DFT results

formula & symmetry & system & measured & theory & result \\
\hline
MgZn3Se3Te & #38 & Vac_Mg⁰ defect, calculated in a cell of 32 atoms & - & HSE & calculated widest band gap in the vicinity of the Fermi level 2.266 eV; calculated energy gap between occupied and unoccupied states 0.000 eV \\
β-indium sulfide & - & Hg_In defect (site 2 of 3), substitution level 1/16 & undoped In2S3 (beta, tetragonal, I41/amd): band gap = 2.0 eV (single crystal, optical absorption) & HSE & calculated widest band gap in the vicinity of the Fermi level 1.490 eV; calculated energy gap between occupied and unoccupied states 0.000 eV; largest local magnetic moment (spin contribution) 0.157 μ_B \\